Simulation summary

formula	space group	system	theory	remark	volume per atom [A^3/atom]	experimental value
Y2Fe4Si3Ge	Amm2	+1.2% biaxial strain in the (001) plane	DFT (PBEsol)	-	14.9	-
ZnHfN2	P3m1	uniaxially strained by +4.5% along [0001]	PET-MAD-S 1.6 (machine-learned potential)	-	12.3	-
Y2SSe2	C2/m	-	r2SCAN meta-GGA	-	27.8	-
KNaCdS2	P2/c	-	r2SCAN meta-GGA	-	32.8	-
ordered MoSi0.5Ge0.5	P2/m	-	PET-OMAD-S (machine-learned potential)	-	14.7	-
ordered In0.8Al0.2P0.8Sb0.2	Imm2	-	HSE06 hybrid DFT	-	26.2	-
HfSnO4	Cmmm	under an applied pressure of 9 GPa	r2SCAN meta-GGA	-	11.8	-
Pd3Pt3Cu2	Immm	-	r2SCAN+SOC	-	14.2	-
BaCu2O2	I41/amd	-	rigid-ion Morse (force field)	doubtful: it relaxed to a cell whose proportions differ from the given one's by over 8%	16.0	volume 16.48 Å³/atom (diffraction)
Ru3Al5	Cmm2	-	PET-MAD-S 1.6 (machine-learned potential)	-	14.0	-
VTaRh6	P4/mmm	-	DFT-LDA	-	13.5	-
ordered Bi2Te1.5S1.5	Pmn2_1	-	HSE06+D3(BJ)	-	28.8	-
LaScNi2Sn2	P-3m1	-	HSE06 hybrid DFT	-	20.9	-
PtO	P42/mmc	-	DFT (PBEsol)	doubtful: two programs disagree under PBEsol	12.7	volume 12.34 Å³/atom (diffraction)
Ti3C2N	P-3m1	-	r2SCAN meta-GGA	-	9.9	-
ZnAg	I4_1/amd	-	r2SCAN+SOC	-	15.6	ZnAg (Pm-3m): volume 15.72 Å³/atom (diffraction)
Mg3Sr	Fm-3m	-	vdW-DF	-	29.0	-
LaIrCo2	C2/m	-	optPBE-vdW	-	18.9	-
copper trifluoride	R-3c	-	r2SCAN meta-GGA	-	11.8	-
Ba3Lu2O7	I4/mmm	under biaxial strain of +2% in the (110) plane	HSE06 hybrid DFT	-	17.3	-
wolframite-type gallium orthoniobate	-	-	r2SCAN+rVV10	-	10.5	GaNbO4 (C2): volume 12.59 Å³/atom (diffraction)
In2B3N5	I-4m2	-	DFT-LDA	-	8.8	-
Cu2CdGeSSe3	Cm	under an applied pressure of 2 GPa	DFT (PBEsol)	-	21.2	-
InAl2BN4	P-42m	under biaxial strain of +2% in the (001) plane	r2SCAN meta-GGA	-	10.4	-
Mo2ReSSe5	Cm	under biaxial strain of -0.8% in the (001) plane	HSE06+D3(BJ)	-	18.0	-
MgAuZn2Se4	I-42m	under biaxial strain of +2.4% in the (001) plane	r2SCAN meta-GGA	-	24.6	-
Sc3ZnC	Pm-3m	-	PET-OMAD-S (machine-learned potential)	-	17.6	-
AsTaO4	Cm	-	r2SCAN+D3(BJ)-ATM	-	14.0	-
HfNbCSn	P-6m2	-	DFT (PBEsol)	-	16.1	-
TiSe2	R3m	-	GFN1-xTB (tight binding)	doubtful: it relaxed to a cell whose proportions differ from the given one's by over 8%	19.2	TiSe2 (P-3m1): volume 21.60 Å³/atom (diffraction)
ScCoAl2	P4/mmm	-	DFT-LDA	-	14.5	-
ordered Sc0.25In0.5Al0.25N	P2/m	-	DFT (PBEsol)	-	11.2	-